First-principles data

| Compound | Space group | System | Functional | Remark | Result | observed |
|---|---|---|---|---|---|---|
| AlB2-type tantalum diboride | P6/mmm, No. 191 | - | r2SCAN | - | resistivity from phonons at 300 K (in the basal plane) 11.72 μΩ cm; resistivity from phonons at 300 K (along c) 11.74 μΩ cm; electron-phonon coupling constant λ 1.115; electrons' mean free path at 300 K 5.560 nm | resistivity = 37.4 μΩ cm (298 K, probably sintered sample), resistivity = 37 μΩ cm (hexagonal) |
| GaAlN2 | P3m1, No. 156 | - | PBEsol+D3(BJ) | - | hole mass (harmonic mean over directions) 0.715 m_e | - |
| AgPN2 | I-42d, No. 122 | - | PBE | - | hole mass (harmonic mean over directions) 1.362 m_e | - |
| wurtzite boron monophosphide | - | 4 GPa | GFN1-xTB (tight binding) | - | volume 11.7 Å³ per atom | BP (F-43m) at ambient pressure: volume = 11.77 Å³/atom (diffraction) |
| Cu2RhPt | I4/mmm, No. 139 | - | r2SCAN | - | elastic Debye temperature 293.1 K | - |
| InAl2AsSb2 | I-4m2, No. 119 | - | PBEsol | - | transverse speed of sound in a polycrystal 2.414 km/s; elastic Debye temperature 261.9 K | - |
| NaAlGa | P4/nmm, No. 129 | - | r2SCAN | - | density of states within about 0.2 eV of the Fermi level 0.381 states/eV per atom | - |
| CdCSe3 | R-3c, No. 167 | - | PBE | without LO-TO splitting | top optical phonon 748 cm⁻¹ | - |
| WGeC2 | R3m, No. 160 | - | MACE-MPA-0 (machine-learned potential) | - | energy of formation 0.47 eV per atom | - |
| β-Sn | I41/amd | at 1 GPa | MACE-MPA-0 (machine-learned potential) | - | volume 27.8 Å³ per atom | Sn (I41/amd) at ambient pressure: volume = 27.06 Å³/atom (298 K, diffraction) |
| hcp Sc | P63/mmc | - | PBEsol | - | resistivity at 300 K 41.3 μΩ cm | resistivity = 56.2 μΩ cm (α, 298 K) |
| wurtzite carborundum | - | (0001) biaxial strain, ε = -0.8% | PBEsol | - | strain normal to the (0001) plane 0.168 % | - |
| wurtzite CdTe | P63mc | at 1.5 GPa | PET-MAD-S 1.6 (machine-learned potential) | - | volume 34.0 Å³ per atom | CdTe (F-43m) at ambient pressure: volume = 34.01 Å³/atom (diffraction) |
| Cu (copper) | - | (001) biaxial strain, ε = +1.6% | PBEsol | doubtful | energy relative to the unstrained cell 1.654 meV/atom | - |
| GaAl2N3 | P3m1, No. 156 | - | PBEsol on HSE06 bands + SOC | - | hole mobility at 300 K (in the basal plane) 46.14 cm²/(V s); hole mobility at 300 K (along c) 2.390 cm²/(V s); hole mobility at 300 K (in the strained plane, on average) 46.14 cm²/(V s); hole mobility at 300 K (normal to the strained plane) 2.390 cm²/(V s) | - |
| HfZr3Al2C2 | P3m1 | - | r2SCAN | - | calculated band gap 0.00 eV | - |
| MgCN2 (magnesium carbodiimide) | R-3m, No. 166 | - | LDA | - | elastic constant C11 161.4 GPa; elastic constant C12 50.19 GPa; elastic constant C13 67.80 GPa; elastic constant C33 415.0 GPa; elastic constant C44 -2.46 GPa | - |
| TaWTiRu | F-43m, No. 216 | keeping the TaWMoRu lattice | r2SCAN | - | elastic Debye temperature 315.6 K | - |
| TiMoGe2 | P4mm, No. 99 | - | PBEsol | - | elastic constant C13 107.2 GPa; elastic constant C33 353.1 GPa; elastic constant C44 74.82 GPa; Drude plasma energy (mean over directions) 5.065 eV; Drude plasma energy (in the basal plane) 5.856 eV; Drude plasma energy (along c) 2.894 eV | - |
| LiAg3Br4 | Pm-3m, No. 221 | - | PBEsol | - | bulk modulus 47 GPa | - |
| TiAlN2 | P4/mmm, No. 123 | - | PET-OMAD-S (machine-learned potential) | - | elastic constant C44 162.9 GPa; Poisson's ratio (Hill average) 0.186; longitudinal speed of sound in a polycrystal 9.902 km/s; transverse speed of sound in a polycrystal 6.150 km/s; elastic Debye temperature 971.0 K | - |
| TaWMo2 | Fm-3m, No. 225 | - | PET-MAD-S 1.6 (machine-learned potential) | - | shear modulus (Hill average) 96.97 GPa; Young's modulus (Hill average) 250.5 GPa; elastic constant C11 335.6 GPa; elastic constant C12 132.7 GPa; elastic constant C44 94.11 GPa; Poisson's ratio (Hill average) 0.292 | - |
| LiGaSb | P63/mmc, No. 194 | - | PBE | - | density of states within about 0.2 eV of the Fermi level 0.202 states/eV per atom | - |
| LaLuV2O8 | I-4m2, No. 119 | - | LDA | - | volume 13.3 Å³ per atom | - |
| antifluorite Na2S | Fm-3m | +3% biaxial strain in the (110) plane | PBEsol | - | bulk modulus 25 GPa | unstrained Na2S (antifluorite, Fm-3m): bulk modulus = 49.4 GPa (isothermal, literature value used as model input) |
| BeZnSeTe | P3m1, No. 156 | - | LDA | - | lowest optical phonon at the zone centre (negative if imaginary) 59.97 cm⁻¹ | - |
| B1 lanthanum monoantimonide | - | - | PET-OMAD-S (machine-learned potential) | without LO-TO splitting | top optical phonon 108 cm⁻¹ | - |
| rock-salt NbC | Fm-3m | at 1.5 GPa | r2SCAN | - | density of states within about 0.2 eV of the Fermi level 0.351 states/eV per atom; mean Fermi velocity 8.483 10⁵ m/s; Drude plasma energy (mean over directions) 7.695 eV; resistivity times mean free path, ρλ (mean over directions) 7.135 10⁻¹⁶ Ω m² | - |
| Ni3CuIn2 | P-6m2 | - | PBEsol | - | elastic constant C33 219.4 GPa; elastic constant C44 45.10 GPa; Drude plasma energy (mean over directions) 4.190 eV; Drude plasma energy (in the basal plane) 3.679 eV; Drude plasma energy (along c) 5.059 eV; resistivity times mean free path, ρλ (mean over directions) 13.91 10⁻¹⁶ Ω m² | - |
| InAlO3 | R3m, No. 160 | (0001) biaxial strain, ε = -0.5% | PET-OMAD-S+D3(BJ) (machine-learned potential) | - | energy relative to the unstrained cell 0.602 meV/atom; mean in-plane stress, positive in tension -1.816 GPa | - |
| AlB2-type yttrium diboride | - | - | PBEsol | - | volume 11.8 Å³ per atom | volume = 11.98 Å³/atom (diffraction) |
| rock-salt ScS | Fm-3m | at 2 GPa | PBEsol | doubtful | resistivity at 300 K 24.4 μΩ cm | ScS (Fm-3m) at ambient pressure: resistivity = 20 μΩ cm (300 K) |